| Crystal | Space group | System | Method | Remark | Result | expt. |
|---|---|---|---|---|---|---|
| AuIn3Ni6Sn2 | Pmm2 | gallium incorporated on the tin sublattice (Ga_{Sn}) (site 1 of 2), 1 of 4 replaced | DFT-r2SCAN | - | lattice parameter a 4.300 Å; unit cell dimension b 5.160 Å; lattice constant c 8.953 Å; mean dopant-site bond length (CN = 6) 2.568 Å; relative change in volume per atom -1.510 % | - |
| Al3In4P6Sb | P1 | - | DFT-r2SCAN | - | lattice parameter a 4.112 Å; unit cell dimension b 7.082 Å; lattice constant c 12.34 Å | - |
| As2Rb2SSe3 | P1 | - | DFT-HSE06 | - | lattice parameter a 6.729 Å; unit cell dimension b 6.831 Å; lattice constant c 7.046 Å | - |
| Cu2GeTe4Zn | I-4 | tin incorporated on the copper sublattice (Sn_{Cu}) (site 1 of 2), 1 of 10 replaced | DFT-r2SCAN | - | lattice parameter a 6.093 Å; lattice constant c 12.16 Å; mean dopant-site bond length (CN = 4) 3.025 Å; relative change in volume per atom 3.810 % | - |
| CaCo9Mg2 | C2/m | zinc incorporated on the magnesium sublattice (Zn_{Mg}), 1 of 6 replaced | DFT-PBEsol | - | lattice parameter a 8.337 Å; unit cell dimension b 4.813 Å; lattice constant c 8.202 Å; mean dopant-site bond length (CN = 16) 2.834 Å; relative change in volume per atom -0.710 % | - |
| Cu2LaP2 | P4/nmm | - | DFT-r2SCAN | - | lattice parameter a 4.246 Å; lattice constant c 9.311 Å; density 6.487 g/cc; mean nearest-neighbour distance 2.527 Å; shortest interatomic contact 2.340 Å | - |
| B2O6SnTi | R-3 | bismuth incorporated on the titanium sublattice (Bi_{Ti}), 1 of 4 replaced | DFT-HSE06 | doubtful: the cells may differ in a second way, such as a distortion that only some of them made, so their differences needn't come from the stated change | lattice parameter a 4.853 Å; lattice constant c 17.86 Å; relative change in volume per atom 8.728 % | - |
| Bi2Fe | I4/mcm | cadmium incorporated on the bismuth sublattice (Cd_{Bi}), 1 of 16 replaced | DFT-PBEsol | - | lattice parameter a 6.855 Å; lattice constant c 5.579 Å; mean dopant-site bond length (CN = 15) 3.307 Å; relative change in volume per atom -1.488 % | - |
| CuMn2S4 | Fd-3m | - | DFT-PBEsol | - | lattice parameter a 9.540 Å | - |
| Br4F2Rb2Ta | C2/m | tellurium incorporated on the bromine sublattice (Te_{Br}) (site 2 of 2), 1 of 16 replaced | DFT-r2SCAN | - | lattice parameter a 9.629 Å; unit cell dimension b 10.66 Å; lattice constant c 7.051 Å; average distance from the dopant atom to the nearest neighboring atom 2.581 Å; relative change in volume per atom 1.798 % | - |
| Ba2Sc2Sb2P | I4/mmm | - | DFT-r2SCAN | - | lattice parameter a 4.980 Å; lattice constant c 17.73 Å; density 4.826 g/cc; mean nearest-neighbour distance 2.870 Å; shortest interatomic contact 2.490 Å | - |
| Cd2Hg2SeTe3 | Pmm2 | bismuth incorporated on the tellurium sublattice (Bi_{Te}) (site 1 of 2), 1 of 12 replaced | DFT-r2SCAN | - | lattice parameter a 4.552 Å; unit cell dimension b 9.126 Å; lattice constant c 6.510 Å; mean dopant-site bond length (CN = 4) 2.823 Å; relative change in volume per atom 0.275 % | - |
| PbTe3 | P4/nmm | - | DFT-r2SCAN | - | lattice parameter a 4.497 Å; lattice constant c 13.34 Å | - |
| PPd3Sr | Pm | - | DFT-r2SCAN | - | lattice parameter a 4.402 Å; unit cell dimension b 4.401 Å; lattice constant c 4.878 Å | - |
| Ta2Nb2Ru | C2/m | - | DFT-r2SCAN | - | lattice parameter a 7.893 Å; unit cell dimension b 4.555 Å; lattice constant c 5.392 Å; density 12.73 g/cc; mean nearest-neighbour distance 2.766 Å; mean nearest-neighbour (NN) distance of niobium for a coordination number of 8 2.796 Å | - |
| rock-salt CdSe | - | yttrium incorporated on the cadmium sublattice (Y_{Cd}), 1 of 16 replaced | DFT-PBEsol | - | lattice parameter a 5.648 Å; mean dopant-site bond length (CN = 6) 2.844 Å; relative change in volume per atom 1.104 % | - |
| Nb2S | C2/m | - | DFT-r2SCAN | - | lattice parameter a 13.76 Å; unit cell dimension b 3.369 Å; lattice constant c 9.156 Å; density 6.828 g/cc; mean nearest-neighbour distance 2.545 Å; interaxial angle β in the conventional cell 93.10 deg | - |
| hcp Al | P63/mmc | Cu substituting for Al, 1 in 36 | DFT-r2SCAN | - | lattice parameter a 2.800 Å; lattice constant c 4.658 Å; mean dopant-site bond length (CN = 12) 2.784 Å; relative change in volume per atom -1.028 % | - |
| O4TiW | I41md | - | DFT-r2SCAN | - | lattice parameter a 6.711 Å; lattice constant c 5.791 Å; density 7.532 g/cc; mean nearest-neighbour distance 1.959 Å; shortest interatomic contact 1.958 Å | - |
| HgRb6S4 | P63mc | - | DFT-r2SCAN | - | lattice parameter a 10.39 Å; lattice constant c 8.016 Å | - |
| LaNi2O4 | C2/c | magnesium incorporated on the lanthanum sublattice (Mg_{La}), 1 of 4 replaced | DFT-r2SCAN | - | lattice parameter a 8.033 Å; unit cell dimension b 9.611 Å; lattice constant c 5.704 Å; mean dopant-site bond length (CN = 8) 2.333 Å; relative change in volume per atom -4.225 % | - |
| AsIn4P2Sb | Amm2 | sulfur incorporated on the arsenic sublattice (S_{As}) (site 1 of 2), 25% S substitution | DFT-r2SCAN | - | lattice parameter a 4.342 Å; unit cell dimension b 8.657 Å; lattice constant c 24.47 Å; mean dopant-site bond length (CN = 4) 2.672 Å; relative change in volume per atom 0.500 % | - |
| BGa3P2Sb2 | Cm | - | DFT-r2SCAN | - | lattice parameter a 6.816 Å; unit cell dimension b 3.936 Å; lattice constant c 13.19 Å; density 5.008 g/cc; mean nearest-neighbour distance 2.291 Å; mean nearest-neighbour (NN) distance of boron for a coordination number of 4 2.286 Å | - |
| Ge3Si8Sn5 | P1 | arsenic incorporated on the tin sublattice (As_{Sn}) (next to 1 Ge and 3 Si), 1 of 10 replaced | DFT-r2SCAN | - | lattice parameter a 4.138 Å; unit cell dimension b 9.136 Å; lattice constant c 10.85 Å; mean dopant-site bond length (CN = 4) 2.510 Å; relative change in volume per atom -1.061 % | - |
| CoSO4 | Pnma | - | DFT-r2SCAN | not the ground state | lattice parameter a 8.604 Å; unit cell dimension b 6.674 Å; lattice constant c 4.742 Å | a = 8.624, b = 6.715, c = 4.744 Å (diffraction, on the paper's own axes) |
| Na2MgSnSe4 | I-4 | Pb substituting for Na (site 1 of 2), 1 in 8 | DFT-PBEsol | - | lattice parameter a 6.989 Å; lattice constant c 9.325 Å; mean dopant-site bond length (CN = 4) 2.973 Å; relative change in volume per atom -0.671 % | - |
| Cu3Ga2Sc | P63/mmc | hafnium incorporated on the scandium sublattice (Hf_{Sc}), 1 of 6 replaced | DFT-r2SCAN | - | lattice parameter a 4.135 Å; lattice constant c 11.65 Å; mean dopant-site bond length (CN = 14) 2.883 Å; relative change in volume per atom -0.274 % | - |
| BaAgSF | P4/nmm | - | DFT-r2SCAN | - | lattice parameter a 4.246 Å; lattice constant c 9.364 Å | - |
| Zr2IrCo | P4/mmm | Ti substituting for Zr, 1 in 16 | DFT-r2SCAN | not the ground state | lattice parameter a 4.570 Å; lattice constant c 3.285 Å; mean dopant-site bond length (CN = 8) 2.757 Å; relative change in volume per atom -1.044 % | - |
| Sc5Cu5O13 | P1 | Ag substituting for Cu (site 5 of 5), 1 in 10 | DFT-r2SCAN | - | lattice parameter a 5.745 Å; unit cell dimension b 5.986 Å; lattice constant c 8.705 Å; mean dopant-site bond length (CN = 3) 2.145 Å; relative change in volume per atom 0.621 % | - |
| Cu2Ti | P63/mmc | - | DFT-r2SCAN | - | lattice parameter a 4.850 Å; lattice constant c 7.914 Å; density 7.208 g/cc; mean nearest-neighbour distance 2.539 Å; shortest interatomic contact 2.391 Å | - |
| As3Cs2Mo3 | P-6m2 | - | DFT-r2SCAN | - | lattice parameter a 10.86 Å; lattice constant c 4.455 Å | - |